We ran PBEsol on tetragonal europium dicarbide (EuC₂) (I4/mmm, No. 139) and found that its calculated band gap is 0.00 eV.
We ran HSE06 on rhombohedral Pb₂S₂Se₃Zn₃ (R3m, No. 160) and found that its enthalpy of formation is -0.65 eV atom⁻¹.
When YScZnIn (F-43m) is calculated with SevenNet-l3i5 (machine-learned potential), the min. optical phonon freq. at Γ (imag. as negative) is 65.66 cm⁻¹.
We ran LDA on cubic Na₄NbO₁₂Ta₃ (Im-3m, No. 229) and found that its mean atomic volume is 12.1 Å³ per atom.
When NaHS (P21/m) (on the lattice of NaHSe) is calculated with PBEsol, the min. optical phonon freq. at Γ (imag. as negative) is 72.59 cm⁻¹.
When orthorhombic HgLa₂Pt₂ (Immm, No. 71) is calculated with HSE06 (remark: without LO-TO splitting), the highest optical phonon frequency at Γ is 144 cm⁻¹.
We ran SevenNet-0 (machine-learned potential) on rhombohedral Ba₂LaO₆Ru (R-3, No. 148) (under biaxial strain of +0.75% in the (0001) plane) (remark: not the ground state) and found that its energy difference ΔE with respect to the unstrained lattice is 0.887 meV/atom and its average in-plane normal stress (+ tensile, − compressive) is 1.190 GPa.
We ran PBEsol on cubic Na₂Rh (Fm-3m, No. 225) (2 GPa) and found that its min. optical phonon freq. at Γ (imag. as negative) is 171.4 cm⁻¹.
When hexagonal Ag₅Sr (P6/mmm, No. 191) (under biaxial strain of -3% in the (11-20) plane) is calculated with optB88-vdW, the mean atomic volume is 21.4 Å³ per atom. Experimentally, unstrained Ag5Sr (P6/mmm) has a volume of 21.29 Å³/atom (diffraction).
When tetragonal CuHf₂Pd (P4/mmm, No. 123) is calculated with PBEsol, the average DOS within approximately ±0.2 eV of the Fermi level is 0.896 states/eV per atom, the Fermi velocity averaged over the Fermi surface is 3.443 10⁵ m/s, the modulus of rigidity (Hill average) is 38.36 GPa, the Young's modulus (Voigt–Reuss–Hill average) is 106.3 GPa, the elastic stiffness coefficient c11 is 188.8 GPa and the elastic stiffness coefficient c12 is 141.6 GPa.
When tetragonal GeIr₃ (I4/mcm, No. 140) is calculated with PBEsol, the θ_D from elastic constants is 352.5 K.
When tetragonal Rh₃Si (P4/mmm, No. 123) is calculated with LDA (VWN), the average DOS within approximately ±0.2 eV of the Fermi level is 1.535 states/eV per atom, the Fermi velocity averaged over the Fermi surface is 2.460 10⁵ m/s and the largest atomic spin magnetic moment is 0.000 μ_B.